* Rb2PdCl4 in P4/mmm, No. 123: PET-MAD-S 1.6 (machine-learned potential) cell volume per atom 32.4 Å³/atom
* Al4PAs2Sb in Pmm2, No. 25, +1% uniaxial strain along [001]: GFN1-xTB (tight binding) cell volume per atom 22.4 Å³/atom
* alpha-PbO2-type SnO2, -2.25% uniaxial strain along [100]: rigid-ion Morse (force field) cell volume per atom 11.8 Å³/atom [experiment: unstrained SnO2 (P42/mnm): volume = 11.92 Å³/atom (diffraction)]
* IrNi3Ge2Si2 in Pm, No. 6, +3% biaxial strain in the (001) plane: GGA-PBE cell volume per atom 14.0 Å³/atom
* Pb3Ti2SnO9 in Cm, No. 8, -0.75% biaxial strain in the (001) plane: MACE-MPA-0 (machine-learned potential) cell volume per atom 14.6 Å³/atom
* zeta-FeZn13: MACE-MPA-0 (machine-learned potential) cell volume per atom 14.5 Å³/atom [experiment: volume = 14.66 Å³/atom (293 K, diffraction)]
* Cs4KF5 in C2/m: GGA-PBEsol cell volume per atom 23.9 Å³/atom
* Sr2HfTiO6 in Pmm2: MACE-MPA-0 (machine-learned potential) cell volume per atom 13.4 Å³/atom
* 1T-TaS2 in P-3m1: DFT-LDA cell volume per atom 17.8 Å³/atom [experiment: TaS2 (Fmm2): volume = 35.06 Å³/atom (diffraction)]
* Nb4SiCN2 in C2/m, +4.5% biaxial strain in the (001) plane: DFT-LDA cell volume per atom 13.6 Å³/atom
* CoNi2Cu2 in R3m, No. 160, -0.5% biaxial strain in the (0001) plane: GGA-PBE cell volume per atom 11.2 Å³/atom
* TaNb3N4 in P-6m2, No. 187, +1.5% biaxial strain in the (0001) plane: PET-OMAD-S (machine-learned potential) cell volume per atom 10.9 Å³/atom
* Al3Ta3N8 in Pm, No. 6: r²SCAN cell volume per atom 13.3 Å³/atom
* YPb2TaO6 in Amm2, +1.5% uniaxial strain along [010]: PW91 cell volume per atom 16.1 Å³/atom
* Fe3CoB2 in Fmm2, +1.6% uniaxial strain along [010]: GGA-PBE cell volume per atom 9.0 Å³/atom
* BaSn2S3 in Cmcm, No. 63: PET-OMat-S (machine-learned potential) cell volume per atom 32.4 Å³/atom [experiment: BaSn2S3 (P21/m): volume = 26.70 Å³/atom (diffraction)]
* YScN2 in P4/mmm, No. 123, +0.8% uniaxial strain along [110]: GGA-PBE cell volume per atom 13.3 Å³/atom
* thortveitite-type Mn2V2O7, -2.4% uniaxial strain along [010]: MACE-MPA-0 (machine-learned potential) cell volume per atom 13.4 Å³/atom [experiment: unstrained Mn2V2O7 (C2/m): volume = 12.85 Å³/atom (diffraction)]
* Cd2SSe in R3m, No. 160: MACE-MPA-0 (machine-learned potential) cell volume per atom 28.2 Å³/atom
* MgCdSe2 in R3m, at 4.5 GPa: CHGNet 0.3.0 (machine-learned potential) cell volume per atom 26.1 Å³/atom
* Cs2PbSnBr2Cl4 in I4/mmm, No. 139: r²SCAN cell volume per atom 37.2 Å³/atom
* Cs4HFBr2 in Cmmm, No. 65, -2.4% biaxial strain in the (010) plane: CHGNet 0.3.0+D3(BJ) (machine-learned potential) cell volume per atom 35.5 Å³/atom
* Co3Mn2S2 in R-3m, -1.5% biaxial strain in the (0001) plane: PET-OMat-S (machine-learned potential) cell volume per atom 13.6 Å³/atom
* brucite H2MgO2: r²SCAN+rVV10 cell volume per atom 7.8 Å³/atom [experiment: volume = 8.15 Å³/atom (diffraction)]
* CdZn3S4 in P-43m, No. 215: Stillinger-Weber (force field) cell volume per atom 21.1 Å³/atom
* W3MoO12 in R-3, No. 148: GGA-PBEsol cell volume per atom 13.8 Å³/atom
* Sc3Fe5C2 in P4/mbm, No. 127: GGA-PBE cell volume per atom 11.8 Å³/atom
* BaSrHfSnO6 in Pmmm, No. 47, -0.8% uniaxial strain along [010]: r²SCAN cell volume per atom 13.9 Å³/atom
* HfZrS4 in P-3m1, No. 164, -0.8% uniaxial strain along [1-100]: PBE+D3(BJ) cell volume per atom 21.5 Å³/atom
* HfTiO4 in Pmmm, No. 47, -2% biaxial strain in the (001) plane: PET-MAD-S 1.6 (machine-learned potential) cell volume per atom 11.2 Å³/atom
* TiMoGeSi3 in Amm2: PET-OMat-S (machine-learned potential) cell volume per atom 14.3 Å³/atom
* stannite Cu2HgSnSe4 in I-42m, No. 121: GGA-PBEsol cell volume per atom 24.3 Å³/atom [experiment: volume = 24.25 Å³/atom (diffraction)]